First-principles data

Formula, Symmetry, Case, Method, Remark, net magnetic moment μ [μ_B/atom], experiment
CaMg₂MnSe₄, "Fmmm, orthorhombic", -, MN15, -, 0.00, -
AuCu3-type USn₃, -, -, HSE06 hybrid DFT, not the ground state; doubtful, 0.65, -
cubic double perovskite Sr₂CrNbO₆, -, antiferromagnetic order between adjacent (111) planes, HSE06 hybrid DFT, -, 0.00, -
Cs₂LiFeC₆N₆, "Fm-3m, cubic", -, DFT-LDA, -, 0.06, -
Ge₈H₂₄N₆NiO₄, "P-1, triclinic", -, r²SCAN+rVV10, -, 0.05, -
ilmenite-type nickel titanium oxide, -, under 8 GPa pressure, PBEsol+SOC, -, 0.40, "NiTiO3 (R-3) at ambient pressure: saturation moment per atom 0.446 μB (in a saturating field, 1.5 K, pulsed-field magnetisation)"
AgMn₂GaSe₄, "I-42m, tetragonal", lattice fixed to that of AgZn₂GaSe₄, r2SCAN meta-GGA, -, 1.25, -
VPt3, Pm-3m, -, DFT-LDA, doubtful, 0.31, "saturation moment per atom 0.0253 μB (Cu3Au type, atomically ordered)"
RhCo₄Ga₅, "P4/mmm, tetragonal", [001] axis strained uniaxially by -0.5%, DFT (PBEsol), -, 0.07, -
Fe₄PtPd₂Ni₃, "P4mm, tetragonal", -, r²SCAN+SOC, -, 1.47, -
TiReS₄, "P-3m1, trigonal", under 3 GPa pressure, HSE06 hybrid DFT, -, 0.14, -
iron monoboride, "Cmcm, orthorhombic", [010] axis strained uniaxially by +0.5%, DFT-LDA, -, 0.54, unstrained FeB (Pnma): saturation moment per atom 0.56 μB (extrapolated to 0 K)
Co₂₁Ga₂B₆, "Fm-3m, cubic", under 4 GPa pressure, r2SCAN meta-GGA, -, 0.87, -
Ca₂LaRuO₆, "P-1, triclinic", -, PBEsol+SOC, -, 0.30, -
CrZn12, Im-3, -, DFT (PBEsol), not the ground state, 0.16, -
PuBr3-type neodymium(III) bromide, -, -, PBEsol+SOC, -, 0.74, -